{"formula": "orthorhombic Ca3Sn", "sg": "Pnma, orthorhombic", "xc": "DFT-r2SCAN", "calculated band gap [eV]": 0.00}
{"formula": "orthorhombic CoB", "sg": "Cmcm, orthorhombic", "xc": "DFT-r2SCAN", "mass density [g/cm^3]": 7.58, "E_compound − E_competing phases [meV/atom]": 20, "E_coh [eV per atom]": 5.73, "density of states at the Fermi level [per eV per atom]": 0.30, "observed": "CoB (orthorhombic, Pnma): density 7.25 g/cm³"}
{"formula": "rhombohedral Hf6Nb2Mn11", "sg": "R-3m, rhombohedral", "xc": "DFT-r2SCAN", "largest local moment [μB]": 3.15, "net magnetization [T]": 0.08, "absolute spin polarisation at the Fermi level [%]": 8}
{"formula": "orthorhombic Mn2FeAs", "sg": "Pmmm, orthorhombic", "xc": "DFT-r2SCAN", "rigidity modulus [GPa]": 59, "elastic modulus [GPa]": 147}
{"formula": "Cr2GaGe", "sg": "P4/mmm", "xc": "DFT-r2SCAN", "magnetization M [Bohr magnetons per atom]": 0.00}
{"formula": "FeSe2", "sg": "P-3m1", "xc": "r²SCAN+rVV10", "volume per atom [Å³ per atom]": 19.5, "observed": "FeSe2 (Pnnm): volume 16.58 Å³/atom (diffraction)"}
{"formula": "FeIr2", "sg": "P-3m1", "case": "(0001) surface", "xc": "DFT-r2SCAN", "work function [eV]": 5.27}
{"formula": "YReNSeF2", "sg": "P-1", "xc": "r²SCAN+rVV10", "mass density [g/cm^3]": 6.55, "E_compound − E_competing phases [meV/atom]": 98, "E_coh [eV per atom]": 5.91}
{"formula": "orthorhombic HfVB4", "sg": "Pbam, orthorhombic", "xc": "DFT-r2SCAN", "ΔHf [eV per atom]": -0.80}
{"formula": "orthorhombic ordered Na0.5Li0.5O", "sg": "Cmme, orthorhombic", "xc": "DFT-HSE06", "calculated min. direct gap [eV]": 4.89}
{"formula": "cubic TlPb3Se3I", "sg": "Pm-3m, cubic", "xc": "r²SCAN+rVV10", "magnetization M [Bohr magnetons per atom]": 0.00}
{"formula": "InGe3N3", "sg": "P21/m", "xc": "DFT-r2SCAN", "ΔHf [eV per atom]": -0.05}
{"formula": "tetragonal ZnMn4O5", "sg": "I4/m, tetragonal", "xc": "r²SCAN+U", "rigidity modulus [GPa]": 68, "elastic modulus [GPa]": 179}
{"formula": "rhombohedral ordered In0.5Al0.5SiS3", "sg": "R3, rhombohedral", "xc": "DFT-r2SCAN", "rigidity modulus [GPa]": 19, "elastic modulus [GPa]": 46}
{"formula": "orthorhombic Cr2Te2S", "sg": "Pbcn, orthorhombic", "xc": "r²SCAN+rVV10 fit to orders", "magnon band width W_mag (fit to spin configurations) [meV]": 108, "paramagnetic Curie temperature θp by total-energy mapping of magnetic orders [K]": 415, "Curie temperature TC in the mean-field approximation (energy-mapping method) [K]": 415, "Dsw (energy-mapping method) [meV Å²]": 214}
{"formula": "orthorhombic Sr2Bi2O7", "sg": "Imma, orthorhombic", "case": "start: HSE06", "xc": "G₀W₀@HSE06 with spin-orbit coupling", "calculated band gap [eV]": 2.32}
{"formula": "CuO", "sg": "C2/c", "xc": "r²SCAN+U+rVV10", "altermagnetic (AM) stabilisation energy ΔE = min(E_non-AM) − min(EAM) [meV per magnetic atom]": -6.8}
{"formula": "Al7Te10", "sg": "R32", "case": "(02-21) surface", "xc": "r²SCAN+rVV10", "remark": "may be polar", "E_surf [J/m^2]": 0.46}
{"formula": "orthorhombic Be3Sb2P4", "sg": "P21212, orthorhombic", "xc": "r²SCAN+rVV10", "magnetization M [Bohr magnetons per atom]": 0.00}
{"formula": "monoclinic MoMnC", "sg": "P21/c, monoclinic", "xc": "DFT-PBEsol", "volume per atom [Å³ per atom]": 10.9}
{"formula": "β-Ag3VO4", "xc": "DD-r²SCANH with spin-orbit coupling", "calculated band gap [eV]": 2.49}
{"formula": "monoclinic ReMnGe2", "sg": "P21, monoclinic", "xc": "DFT-r2SCAN", "volume per atom [Å³ per atom]": 14.7}
{"formula": "orthorhombic Mg4SiN4", "sg": "Pbca, orthorhombic", "xc": "DFT-r2SCAN", "mass density [g/cm^3]": 2.90, "E_coh [eV per atom]": 4.48}
{"formula": "trigonal Nb5N4", "sg": "P31m, trigonal", "xc": "DFT-r2SCAN", "mass density [g/cm^3]": 8.29, "density of states at the Fermi level [per eV per atom]": 0.30}